* RbCsO (space group No. 62): r²SCAN volume 28.9 Å³ per atom
* PbPt₂La₅ (space group No. 140): PBE volume 30.4 Å³ per atom
* TaNaCs₂S₄ (space group No. 15): r²SCAN volume 36.2 Å³ per atom
* corundum-type titanium(III) oxide: HSE06+D3 volume 10.0 Å³ per atom; vs experiment: volume = 10.53 Å³/atom (diffraction)